DFT results

| Crystal | Space group | System | Theory | Volume calculated with the PBEsol functional [A^3/atom] | Formation energy calculated with the PBEsol functional [eV per atom] | observed |
|---|---|---|---|---|---|---|
| tetragonal NbBe₂B₂ | I4/mmm | compare: mixture | PBEsol | 8.54 | -0.465 | - |
| hexagonal BaSn₃ | P6₃/mmc | compare: mixture | PBEsol | 30.41 | -0.526 | volume = 30.93 Å³/atom (120 K, diffraction), formation enthalpy = -194.6 kJ/mol, or -0.5042 eV/atom |
| LiBF4 | I41/amd | compare: structure | PBEsol | 9.89 | -2.944 | LiBF4 (P3121): volume = 12.67 Å³/atom (200 K, diffraction), formation enthalpy = -1876 kJ/mol (298 K) |
| hexagonal SrBi | P6₃/mmc | compare: mixture | PBEsol | 38.38 | -0.858 | - |
| orthorhombic KBSe₂ | Fddd | compare: mixture | PBEsol | 24.87 | -0.587 | - |
| cubic KTl₂ | Fd3̄m | compare: structure | PBEsol | 33.27 | -0.083 | - |
| hexagonal CaMg₂Bi₂ | P6₃/mmc | compare: structure | PBEsol | 30.16 | -0.526 | CaMg2Bi2 (P-3m1): volume = 29.57 Å³/atom (173 K, diffraction) |
| monoclinic Ga₂GeO₅ | C2/m | compare: mixture | PBEsol | 11.68 | -1.843 | - |